Simulation summary

Crystal, Space group, Case, measured, Functional, Remark, Result
"GaN(0001), with OH on three in four of the top Ga atoms and H2O on the rest", -, "band of the O-H stretch of hydrogen-bonded OH2 bonded to Ga (the 3rd highest in wavenumber of 5 such; one mode per cell), 1.0 nm² cell", -, r2SCAN+rVV10, the slab has an unscreened polarization field; rough for a hydrogen-bonded group, anharmonic wavenumber (Morse estimate) 2601 cm-1
a-SiO₂ slab with 4.1 surface OH per nm², -, "reaction O-H* + RuO4 → O-RuO3(OH)* at a full inhibitor layer of methanesulfonic acid (bound by MeSO3H + OH* → CH3SO3* + H2O; 3.4 per nm²), A = 1.45 nm², P = 10 Pa", -, transition-state theory on r2SCAN+rVV10, not checked against measurements; one patch of a glass that a learned potential made; the slab has a lower form; with estimated vibrations, log10 of the prefactor of the reaction from the adsorbed state in s⁻¹ (250 °C) 11.2; log10 of the rate constant of the reaction from the adsorbed state in s⁻¹ (250 °C) -6.5
"In-doped, O-deficient anatase TiO₂ (2 In_Ti + 1 V_O in 12 f.u.)", -, "energetically most favorable arrangement found, stress-free cell (P1), referred to ideal anatase axes with a ≤ b, mechanically clamped single-domain response at 0 K", -, DFT-PBEsol, the same calculation in r2SCAN+rVV10 missed its lab check, lowest principal static permittivity 21.6; middle principal static permittivity 39.5; highest principal static permittivity 43.0
bare W(110), -, "reaction SiH2Cl2 → SiH2Cl* + Cl* (dissociative adsorption), 1.13 nm² cell", -, rev-vdW-DF2//r2SCAN+rVV10, r2SCAN+rVV10 missed its lab check on barriers; a barrierless path may exist; a lower path may exist, activation barrier (from the adsorbed state) 0.04 eV; transition-state energy (relative to the separated reactants) -2.67 eV; reverse barrier 0.77 eV
isolated neutral He–Ba atom pair, -, "lowest state found, impact parameter b = 0, vs. Ecm", -, scalar-relativistic Hartree-Fock, not checked against measurements, distance of closest approach (at 1000 eV) 0.2956 Å; distance of closest approach (at 3000 eV) 0.1716 Å
HfPtAl, P-62c, -, "a = 7.092, c = 7.115 Å (polycrystal, X-ray powder diffraction)", DFT-r2SCAN, -, lattice constant a 7.092 Å; lattice constant c 7.178 Å
bare MgO(100) surface, -, "surface Mg atom (bonded to 5 O, and to Cl of the adsorbate; 0.1 Å above the adsorbate-free surface's top heavy atom) beside intact adsorbed AlMe2Cl, adsorbed at an areal density of 0.71/nm²", -, HSE06 ΔSCF on r2SCAN+rVV10 geometries, "its lab check passed, but had no case like this", core-level Mg 2p3/2 binding-energy shift (relative to the substrate's own line) 0.67 eV
aqueous HF/acetic acid etch step that breaks the Si-O bond of the SiO₂ model cluster Si(OH)₂F-OSiH₃, -, associative route in 1 M pre-associated etchant with 3 extra explicit solvent waters, -, r2SCAN-D4/SMD//B3LYP-D4, this method missed its lab check, "Gibbs energy barrier at 25 °C (largest rise from the reactants or any minimum reached first) 32.3 kJ/mol; log10 of the Eyring rate per bond in s⁻¹ (25 °C, 1 mol/L of preassociated etchant) 7.1"